Calculated properties

Zr5SnN8 (F-43m) by HSE → elastic constant C44 122.5 GPa, Voigt-Reuss-Hill Poisson ratio ν_VRH 0.295, longitudinal wave speed c_L in a polycrystal 7.631 km s⁻¹, v_t (polycrystal) 4.113 km s⁻¹, Debye characteristic temperature from elastic data 575.1 K
C5H4N2O3S2 (No. 2) by HSE06+D3 → lattice parameter a 5.795 Å, b-axis lattice constant 7.387 Å, unit-cell parameter c 9.165 Å, mass density 1.901 g/cm^3, mean nearest-neighbour distance 1.230 Å [measured: a = 5.833, b = 7.459, c = 9.197 Å (293 K, X-ray diffraction, on the paper's own axes)]